DFT results

At the a Pourbaix diagram (r2SCAN+U, with tabulated energies of ions and oxides) level, LaCoO3 (P-1) (pH: 14) shows a Gibbs free energy relative to the stable Pourbaix phases at 1.23 V and pH 14 of 0.10 eV atom⁻¹, a proportion of atoms other than O and H forming aqueous or gaseous species at 1.23 V and pH 14 of 0.0 % and a volume ratio of oxygen-containing solid products to the parent phase at pH 14 and 1.23 V of 1.8.
At the a Pourbaix diagram (r2SCAN, with tabulated energies of ions and oxides) level, sodium ozonide (Imm2) (pH: 14) shows a Gibbs free energy relative to the stable Pourbaix phases at 1.23 V and pH 14 of 0.36 eV atom⁻¹, a proportion of atoms other than O and H forming aqueous or gaseous species at 1.23 V and pH 14 of 100 % and a volume ratio of oxygen-containing solid products to the parent phase at pH 14 and 1.23 V of 0.0.
At the a Pourbaix diagram (r2SCAN+U, with tabulated energies of ions and oxides) level, Ba3Co2FeO8 (barium cobalt iron oxide) (P21/m) (pH: 14) shows a Gibbs free energy relative to the stable Pourbaix phases at 1.23 V and pH 14 of 0.20 eV atom⁻¹, a proportion of atoms other than O and H forming aqueous or gaseous species at 1.23 V and pH 14 of 50 % and a volume ratio of oxygen-containing solid products to the parent phase at pH 14 and 1.23 V of 0.4.